PBEsol gives M'-YTaO4 (P2/c) a volume of 12.1 Å³/atom. Measurements on YTaO4 (P2/c) find a volume of 12.21 Å³/atom (diffraction).

PBE gives In2AlGaSb4 (R3m) (2 + 2 superlattice) a volume of 33.3 Å³/atom.

LDA gives hexagonal AuPt (No. 187) a volume of 15.8 Å³/atom.

PET-MAD-S 1.6+D3(BJ) (machine-learned potential) predicts that hexagonal Br₃CsMg (No. 194) has a volume of 31.9 Å³/atom.

PBEsol predicts that tetragonal ordered Sc₀.₅In₀.₅N (No. 141) has a volume of 11.9 Å³/atom.

PET-OMat-S (machine-learned potential) predicts that orthorhombic CNNbZr (No. 47) (3 + 3 superlattice) has a volume of 11.9 Å³/atom.

PBEsol predicts that rhombohedral BiIn₂Sb (No. 160) has a volume of 36.2 Å³/atom.

PBE+D3(BJ) predicts that Mo2S2TeSe (R3m) (1 + 1 superlattice) has a volume of 19.4 Å³/atom.

PBEsol gives orthorhombic Ir₄RuTiW₂ (No. 25) (2 + 2 superlattice) a volume of 14.5 Å³/atom.

GFN1-xTB (tight binding) gives trigonal ordered MoS₀.₅Se₁.₅ (No. 156) (remark: doubtful: it relaxed to a cell whose proportions differ from the given one's by over 8%) a volume of 19.6 Å³/atom.

PET-MAD-S 1.6 (machine-learned potential) predicts that monoclinic ordered Ga₀.₅Al₀.₅Sb₀.₅As₀.₅ (No. 8) (2 + 2 superlattice) has a volume of 25.9 Å³/atom.

PBEsol predicts that Sn6SiGe (P-4m2) (3 + 3 superlattice) has a volume of 31.2 Å³/atom.

PBE gives ZnHg2STe2 (P3m1) a volume of 31.0 Å³/atom.

PBEsol predicts that CoNiGeSi (Pm) has a volume of 12.2 Å³/atom.

PET-OMat-S (machine-learned potential) predicts that Ni2GeSi (Pmn21) has a volume of 12.9 Å³/atom.

r2SCAN gives trigonal ordered In₀.₅Ga₀.₅Sb (No. 156) (4 + 4 superlattice) a volume of 32.1 Å³/atom.

MACE-MPA-0+D3(BJ) (machine-learned potential) predicts that rhombohedral AlBiO₃ (No. 160) has a volume of 11.4 Å³/atom.

PBEsol gives Ti2TaNbRu4 (P4/mmm) (1 + 1 superlattice) a volume of 14.8 Å³/atom.

PBEsol predicts that monoclinic HfKLaO₆Ti (No. 6) (1 + 1 superlattice) has a volume of 12.8 Å³/atom.

PBEsol predicts that orthorhombic Ge₃PbSi₂ (No. 44) has a volume of 24.2 Å³/atom.

PET-OMAD-S (machine-learned potential) gives monoclinic Au₃CuSb₄ (No. 10) a volume of 22.1 Å³/atom.

PBEsol gives trigonal ordered Cd₀.₂₅Mg₀.₂₅Zn₀.₅Se₀.₅S₀.₅ (No. 156) (2 + 2 superlattice) a volume of 23.0 Å³/atom.

MEAM (force field) gives trigonal Co₂MnNi (No. 156) a volume of 11.3 Å³/atom.

PET-OMAD-S (machine-learned potential) predicts that orthorhombic ordered In₀.₅Ga₀.₅P₀.₅As₀.₅ (No. 25) (1 + 1 superlattice) has a volume of 24.0 Å³/atom.

r2SCAN predicts that rhombohedral CoGe₂NiSi₂ (No. 160) (2 + 2 superlattice) has a volume of 13.8 Å³/atom.

PBEsol gives monoclinic C₂CsKPt (No. 13) (2 + 2 superlattice) a volume of 25.8 Å³/atom.

vdW-DF-C09 gives orthorhombic BiLi₂S₄Sb (No. 51) (2 + 2 superlattice) a volume of 21.0 Å³/atom.

MACE-MPA-0+D3(BJ) (machine-learned potential) gives tetragonal HfKLaO₆Sn (No. 99) (1 + 1 superlattice) a volume of 13.6 Å³/atom.

PBEsol gives trigonal ordered CdS₀.₅Te₀.₅ (No. 156) a volume of 29.3 Å³/atom.

PBEsol predicts that monoclinic ordered In₀.₇₅Al₀.₂₅As₀.₅P₀.₅ (No. 8) (2 + 2 superlattice) has a volume of 25.3 Å³/atom.

MACE-MPA-0 (machine-learned potential) gives AlInGa2N2As2 (Pmm2) (1 + 1 superlattice) (remark: doubtful: it relaxed to a cell whose proportions differ from the given one's by over 8%) a volume of 17.5 Å³/atom.

PBE+D3(BJ) predicts that trigonal ordered W₀.₅Mo₀.₅SeS (No. 156) (2 + 2 superlattice) has a volume of 18.5 Å³/atom.